DFT results

crystal & symmetry & system & functional & remark & result & observed \\
\hline
ReSSe & P$\bar{3}$m1, #164 & - & PBE & - & density of states within about 0.2 eV of the Fermi level 0.743 states/eV per atom & - \\
InLiO & P4/mmm, #123 & -2.25% biaxial strain in the (001) plane, other dimensions held & LDA & - & density of states within about 0.2 eV of the Fermi level 0.134 states/eV per atom; energy relative to the unstrained cell 7.809 meV/atom; mean in-plane stress, positive in tension -4.800 GPa & - \\
InBN2 & Pmma & - & rVV10 & - & volume 13.2 Å³/atom & - \\
alpha-Y & - & +1.5% uniaxial strain along [11-20] & r2SCAN & - & density of states within about 0.2 eV of the Fermi level 1.866 states/eV per atom; mean Fermi velocity 2.807 10⁵ m/s; energy relative to the unstrained cell 1.399 meV/atom; uniaxial stress, positive in tension 0.937 GPa & - \\
Cs$_{2}$PdBr$_{4}$ & P4/mmm, #123 & - & PBE & - & mean electron effective mass 1.23 m_e & - \\
Rb$_{3}$NbS$_{4}$ & I$\bar{4}$2m, #121 & - & PBEsol & - & volume 40.0 Å³/atom & - \\
SnSb2Te4 & - & sheet, -1.5% biaxial strain in its plane & r2SCAN & - & energy relative to the unstrained cell 3.703 meV/atom; mean in-plane stress, positive in tension -1.746 N/m & - \\
rutile HfO2 & P42/mnm & +2.4% uniaxial strain along [100] & PET-OMAD-S+D3(BJ) (machine-learned potential) & - & energy relative to the unstrained cell 2.443 meV/atom; uniaxial stress, positive in tension 3.104 GPa & - \\
TiNbCSi & R3m, #160 & - & SevenNet-l3i5 (machine-learned potential) & - & volume 13.5 Å³/atom & - \\
ScAl2BN4 & Pm & - & PET-OMat-S (machine-learned potential) & - & volume 10.3 Å³/atom & - \\
Ti$_{2}$Ru$_{4}$RhAl$_{3}$ & P4mm, #99 & - & PET-OMat-S (machine-learned potential) & without LO-TO splitting & highest zone-center phonon frequency 361 cm-1 & - \\
NiAl & C2/m, #12 & - & PBEsol & - & volume 12.2 Å³/atom & NiAl (Pm-3m): volume = 11.96 Å³/atom (diffraction) \\
GeSnO4 & P21/c & +1.6% biaxial strain in the (001) plane & rigid-ion Morse (force field) & - & lowest optical phonon at the zone centre (negative if imaginary) 153.3 cm⁻¹ & - \\
Zr$_{3}$Si$_{3}$N$_{8}$ & P$\bar{6}$, #174 & - & MACE-MPA-0 (machine-learned potential) & - & volume 13.5 Å³/atom & - \\
PbGe$_{11}$ & P3m1, #156 & - & PET-OMAD-S (machine-learned potential) & - & lowest optical phonon at the zone centre (negative if imaginary) 23.68 cm⁻¹ & - \\
CoNi$_{2}$Al$_{3}$ & P4/mmm, #123 & +2% biaxial strain in the (001) plane & WC & - & net magnetic moment 0.07 μB/atom & - \\